Within PW91, tetragonal VTi₂GeSi₅ (I4mm, tetragonal) is found to have a volume of 14.2 Å³ per atom.
Within revTPSS, cubic strontium titanium tin oxide Sr₂TiSnO₆ (Fm-3m, cubic) is found to have a calculated band gap of 3.31 eV.
Within GW (G0W0 from PBE), NaCl-type BaO is found to have a calculated smallest direct gap of 3.325 eV. Measurements on it find a smallest direct gap of 3.98 eV (NaCl type, single crystal, 2 K, direct gap at X point).
Within GGA-PBEsol, rhombohedral Sn₂Si₃C₄Ge (R3m, rhombohedral) (under biaxial strain of +1% in the (0001) plane, other dimensions fixed) is found to have a calculated band gap of 0.00 eV.
orthorhombic perovskite BaTiO₃ (under biaxial strain of -2.4% in the (001) plane, other dimensions fixed) was studied in GGA-PBEsol, where its mean distance to the nearest neighbour equals 2.065 Å, its shortest distance from Ti to its first shell of neighbours equals 1.881 Å and its longest distance from Ti to its first shell of neighbours equals 2.102 Å.
Within HSE06@PBE, rhombohedral NaNO₃ (R3m, rhombohedral) is found to have a calculated smallest direct gap of 4.686 eV.
Within MACE-MPA-0 (machine-learned potential), Ni2AuGe (Fm-3m) is found to have a volume of 13.5 Å³ per atom.
rhombohedral scandium aluminum gallium nitride Sc₂AlGa₂N₅ (R3m, rhombohedral) was studied in GGA-PBEsol, where its mean electron effective mass equals 0.48 electron masses.
An isolated sheet of Sb₂O₂ClBr (+4.8% in-plane uniaxial strain perpendicular to the shortest lattice vector) was studied in HSE06@PBE, where its electron affinity equals 4.41 eV.
W2Mo2SeTe7 (P3m1) was studied in vdW-DF2 (remark: doubtful), where its mean electron effective mass equals 0.63 electron masses.
rhombohedral sodium strontium bismuth oxide NaSr₃BiO₆ (R-3c, rhombohedral) (+2.4% axial strain in the [1-100] direction) was studied in GGA-PBE, where its lattice constant a equals 10.24 Å, its lattice constant c equals 11.85 Å, its density equals 5.559 g/cm³, its mean distance to the nearest neighbour equals 2.272 Å, its shortest distance from Na to its first shell of neighbours equals 2.457 Å and its longest distance from Na to its first shell of neighbours equals 2.507 Å.
monoclinic H₄FeO₂Cl₂ (C2/m, monoclinic) (+1% equibiaxial strain in (010)) was studied in GGA-PBEsol, where its longest distance from Cl to its first shell of neighbours equals 2.135 Å and its strain normal to the (010) plane equals -0.915 %.
Within LDA, tetragonal potassium lead tin bromide K₂PbSnBr₆ (P4/m, tetragonal) (at p = 4 GPa) is found to have a volume of 30.8 Å³ per atom.
cubic strontium aluminum vanadium oxide Sr₂AlVO₆ (Fm-3m, cubic) was studied in TPSS (remark: doubtful: it includes the strain energy of another functional's geometry), where its formation energy equals -2.92 eV per atom.
monoclinic indium sulfide InS (C2/m, monoclinic) was studied in PBE+D3(BJ), where its volume equals 23.0 Å³ per atom. In the lab, InS (Pnnm) shows a volume of 23.29 Å³/atom (diffraction).
Within LDA, BN (F-43m) (-3% uniaxial strain along [111]) is found to have a lowest optical phonon at the zone centre (negative if imaginary) of 1082 cm⁻¹.
Sr2Br3I (P-6m2) (+2.25% biaxial strain in the (10-10) plane) was studied in GGA-PBEsol, where its mean electron effective mass equals 0.41 electron masses.
Within rev-vdW-DF2, orthorhombic niobium platinum silicide NbPt₂Si₃ (Pmc2₁, orthorhombic) is found to have a density of states within about 0.4 eV of the Fermi level of 0.315 states/eV per atom.
monoclinic iron cobalt nickel boride Fe₂CoNiB₄ (Pm, monoclinic) was studied in r²SCAN, where its density of states within about 0.2 eV of the Fermi level equals 0.380 states/eV per atom, its spin polarisation near the Fermi level equals -39.74 % and its largest spin moment on one atom equals 1.159 μB.
Li7VO6 (R3) was studied in PET-OMat-S (machine-learned potential), where its elastic constant C44 equals 71.69 GPa, its Poisson's ratio (Hill average) equals 0.257, its longitudinal speed of sound in a polycrystal equals 7.977 km/s, its transverse speed of sound in a polycrystal equals 4.564 km/s and its elastic Debye temperature equals 729.9 K.
Within GGA-PBEsol, tetragonal cesium lithium indium chloride Cs₂LiInCl₆ (P4/mmm, tetragonal) (-0.8% equibiaxial strain in (001)) is found to have a hole mass (harmonic mean over directions) of 1.665 m_e, an energy relative to the unstrained cell of 0.942 meV/atom and a mean in-plane stress, positive in tension of -0.517 GPa.
cubic intermetallic MgNb₃ (Pm-3n, cubic) (-1% equibiaxial strain in (001)) was studied in PET-OMat-S (machine-learned potential), where its energy relative to the unstrained cell equals 1.231 meV/atom and its mean in-plane stress, positive in tension equals -1.091 GPa.
rhombohedral cobalt zinc telluride CoZnTe₂ (R3m, rhombohedral) (-1.5% axial strain in the [1-100] direction) was studied in GGA-PBEsol, where its lattice constant a equals 4.099 Å, its lattice constant c equals 20.32 Å, its density equals 6.325 g/cm³, its mean distance to the nearest neighbour equals 2.497 Å, its shortest distance from Te to its first shell of neighbours equals 2.466 Å and its longest distance from Te to its first shell of neighbours equals 2.628 Å.
orthorhombic rhenium boride Re₃B (Cmcm, orthorhombic) was studied in GGA-PBE, where its density of states within about 0.2 eV of the Fermi level equals 0.556 states/eV per atom.
Within GGA-PBE, monoclinic sodium manganese fluoride NaMnF₄ (P2₁/c, monoclinic) (moments aligned ferromagnetically) is found to have a net magnetic moment of 0.67 μB per atom.
Within GGA-PBE, monoclinic indium gallium aluminum phosphide InGaAlP₃ (Cm, monoclinic) is found to have a calculated band gap of 1.58 eV.
An isolated sheet of ZrSSe was studied in GGA-PBEsol, where its ionization potential equals 5.84 eV.
H-LaBO3 (P21/m) was studied in LDA, where its calculated band gap equals 4.08 eV.
Within LDA, monoclinic Ga₄Al₂SbPAs₄ (C2, monoclinic) (+1% equibiaxial strain in (001)) is found to have a mean electron effective mass of 0.04 electron masses.
lonsdaleite (C) was studied in PET-OMAD-S (machine-learned potential) (remark: without LO-TO splitting), where its highest zone-center phonon frequency equals 1281 cm⁻¹. In the lab, C (diamond, Fd-3m) shows a highest zone-centre phonon of 1332 cm⁻¹ (single crystal, T2g, Raman).
Within GGA-PBE, tetragonal lead titanium hafnium oxide Pb₂TiHfO₆ (P4/mmm, tetragonal) is found to have a lowest optical phonon at the zone centre (negative if imaginary) of -271.6 cm⁻¹.
wurtzite CdS (P63mc) (+6.75% shear strain between [0001] and [1-100]) was studied in Stillinger-Weber (force field), where its lowest optical phonon at the zone centre (negative if imaginary) equals 94.40 cm⁻¹.